Computed values

Compound	Symmetry	Case	lab value	Functional	Remark	Result
Pb5Ge4Si7	Pm	-	-	DFT-r2SCAN	-	V/N 25.9 Å³/atom
rhombohedral ordered CdSe₀.₈Te₀.₂	R3m, rhombohedral	ε_biax = +0.5% in the (112̄0) plane	-	PET-MAD-S 1.6 (machine-learned potential)	-	V/N 30.2 Å³/atom
orthorhombic CN₆O	Pnma, orthorhombic	P = 1 GPa	-	r2SCAN+D3(BJ)	-	median of the energy distribution of optical transitions 6.742 eV
orthorhombic BaPbTi₂O₆	Amm2, orthorhombic	P = 10 GPa	-	DFT-PBEsol	-	V/N 11.7 Å³/atom
Ag2FeSe2O6	R-3m	-	-	DFT-PBEsol	not the ground state	enthalpy of formation -0.58 eV atom⁻¹
hexagonal MnFe₃	P6₃/mmc, hexagonal	-	-	DFT-PBEsol	doubtful	bulk modulus B_0 244 GPa
monoclinic PbS₂O₈	C2/m, monoclinic	-	-	r2SCAN+rVV10	-	strong-absorption edge at α = 10 × 10⁴ cm⁻¹ 2.045 eV; reflectivity at 589 nm 21.67 %; real refractive index (589 nm) 2.606; extinction coefficient at 589 nm 0.551; real refractive index (193 nm) 1.649
Sc4TiMnCu6	P-3m1	-	-	PET-OMat-S (machine-learned potential)	-	V/N 15.8 Å³/atom
Sc2GeCl2	R-3m	-	-	r2SCAN+D3(BJ)	-	average DOS within approximately ±0.2 eV of the Fermi level 0.148 states/eV per atom
ZrPb	Cmcm	-	-	DFT-HSE06	-	enthalpy of formation -0.20 eV atom⁻¹
trigonal W₂Co₈NiGa	P3m1, trigonal	-	-	TM	doubtful: it includes the strain energy of another functional's geometry	enthalpy of formation 0.06 eV atom⁻¹
tetragonal Ni₃Ag₃Sn₂	P4mm, tetragonal	ε_biax = -3.6% in the (001) plane	-	DFT-r2SCAN	doubtful	elastic strain energy 3.362 meV atom⁻¹
Fe3CoPtNi7	Pmmm	+1% biaxial strain in the (001) plane, other dimensions held	-	DFT-r2SCAN	-	magnetic moment per atom 1.37 μ_B/atom
CaAl2Te4	I422	-	-	DFT-r2SCAN	-	V/N 32.1 Å³/atom
trigonal Mn₂GeBr₆	P3̄1c, trigonal	-	-	PBEsol+SOC	-	magnetic moment per atom 1.11 μ_B/atom
tetragonal SrCo₂SiGe	I4mm, tetragonal	using the SrRh₂SiGe cell parameters	-	TM	-	magnetic moment per atom 0.15 μ_B/atom
orthorhombic NbCoGe	Pnma, orthorhombic	+0.75% [001] uniaxial strain	-	DFT-r2SCAN	-	distance from Co to its farthest first-shell neighbor 2.986 Å; mean transverse strain ε_trans -0.234 %
Li3SbSSe3	R3m	-	-	DFT (LDA)	-	V/N 28.1 Å³/atom
orthorhombic Ni₁₀SnSiSe₄	Cmmm, orthorhombic	-2.4% [001] uniaxial strain	-	rev-vdW-DF2	-	average DOS within approximately ±0.4 eV of the Fermi level 0.601 states/eV per atom; elastic strain energy 3.777 meV atom⁻¹; σ_uniaxial (tensile > 0) -3.646 GPa
hexagonal PtNi₄In	P6̄m2, hexagonal	-	-	DFT-PBEsol	-	magnetic moment per atom 0.13 μ_B/atom
orthorhombic Ba₂In₂O₅	Ima2, orthorhombic	+1% [010] uniaxial strain	unstrained Ba2In2O5 (Ima2): volume 16.97 Å³/atom (diffraction)	SevenNet-0+D3(BJ) (machine-learned potential)	-	V/N 17.4 Å³/atom
Sn3Se5Te	R3	-	-	N12	-	theoretical energy band gap 0.35 eV
tetragonal BaCrS₂	P4/nmm, tetragonal	-	-	PET-OMat-S (machine-learned potential)	-	enthalpy of formation -1.28 eV atom⁻¹
orthorhombic Zn₅Ir₆Al	Immm, orthorhombic	-	-	DFT-PBEsol	without LO-TO splitting	maximum zone-center phonon frequency (no LO-TO splitting) 327 cm^-1
Ni9ZnBi2	P4/mmm	on the lattice of Ni9ZnSb2	-	DFT-PBEsol	-	average DOS within approximately ±0.4 eV of the Fermi level 0.760 states/eV per atom; DOS spin polarization near E_F -7.69 %; shear modulus (VRH average) 86.22 GPa; Hill-averaged Young's modulus 229.3 GPa; C11 320.8 GPa; C12 173.8 GPa
Al3AsSeS2	Cm	-	-	r2SCAN+rVV10	-	V/N 20.7 Å³/atom
HfPSe	Immm	-	-	PET-OMat-S (machine-learned potential)	-	enthalpy of formation -1.07 eV atom⁻¹
monoclinic V₂MoSeTe₅	Cm, monoclinic	-	-	rVV10	-	V/N 25.4 Å³/atom
Sc5SeP4	R-3m	-	-	r2SCAN+rVV10	-	theoretical energy band gap 0.00 eV
tetragonal CO₂	P4₂/mnm, tetragonal	P = 2 GPa	-	r2SCAN+rVV10	doubtful	hole effective mass (harmonic mean over directions) 2.201 m0
In2TiSe3	P21/m	on the lattice of In2ZrSe3	-	TPSS	-	theoretical energy band gap 0.00 eV
orthorhombic PbZrO₃	Amm2, orthorhombic	-	-	DFT-PBEsol	-	hole effective mass (harmonic mean over directions) 0.577 m0